{"formula": "BeGa2O4", "sg": "Pnma", "xc": "HISS", "computed HISS band gap [eV]": 6.52, "computed HISS minimum direct gap minus fundamental gap [eV]": 0.00}
{"formula": "tetragonal Ge₄SiO₄TeSe₅", "sg": "P-4", "xc": "DFT-r2SCAN", "atomic volume [Å^3/atom]": 29}
{"formula": "(01-18) rhombohedral Sc₂Ta₂C₃N surface", "sg": "R-3m", "xc": "DFT-r2SCAN", "γ_surf [J m-2]": 1.6}
{"formula": "wurtzite InAs", "sg": "P6₃mc", "xc": "DFT-HSE06", "computed VBM–CBM gap [eV]": 0.5, "experiment": "InAs (wurtzite, P63mc): band gap 0.48 eV (nanostructure, 10 K, polarized photocurrent spectroscopy)"}
{"formula": "rocksalt YTe", "xc": "r2SCAN, from the optical spectrum", "plasma frequency ω_p of the free electrons [eV]": 5.86}
{"formula": "tetragonal Cu₂InAlSe₄", "sg": "I-4", "xc": "DFT-r2SCAN", "incompressibility [GPa]": 66}
{"formula": "monoclinic Hf₄Ti₂RhIr₅Bi₂Sb₄", "sg": "P2₁/m", "xc": "DFT-r2SCAN", "G-modulus [GPa]": 38, "elastic modulus (E) [GPa]": 104}
{"formula": "NaMnTe2", "sg": "Pc", "xc": "DFT-r2SCAN", "atomic volume [Å^3/atom]": 31}
{"formula": "Cs2CaSnF6", "sg": "Fm-3m", "xc": "DFT-r2SCAN", "¹¹⁹Sn Mössbauer quadrupole splitting ΔE_Q [mm/s]": 0.00}
{"formula": "SrIn2O4", "sg": "Fd-3m", "xc": "DFT-HSE06", "computed VBM–CBM gap [eV]": 3.3, "experiment": "SrIn2O4 (Pnma): optical gap 3.8 eV (from a Tauc plot, at an unstated temperature, by diffuse reflectance, on a powder)"}
{"formula": "tetragonal SrCa₄Se₃", "sg": "I4mm", "xc": "DFT-PBEsol", "enthalpy of formation [eV/atom]": -1.5}
{"formula": "In2GaN3", "sg": "Cmc21", "xc": "r2SCAN+rVV10", "magnetization M [Bohr magnetons per atom]": 0.0}
{"formula": "rhombohedral InGaS₂", "sg": "R3m", "xc": "DFT-HSE06", "magnetization M [Bohr magnetons per atom]": 0.0}
{"formula": "Ge13Te10S3", "sg": "R3", "xc": "r2SCAN+rVV10", "G-modulus [GPa]": 25, "elastic modulus (E) [GPa]": 61}
{"formula": "tetragonal Ag₂ZnO₂", "sg": "P4₁2₁2", "xc": "DFT-r2SCAN", "G-modulus [GPa]": 28, "elastic modulus (E) [GPa]": 76}
{"formula": "trigonal Cr(IO₃)(SeO₃)", "sg": "P3", "xc": "r2SCAN+U", "atomic volume [Å^3/atom]": 14}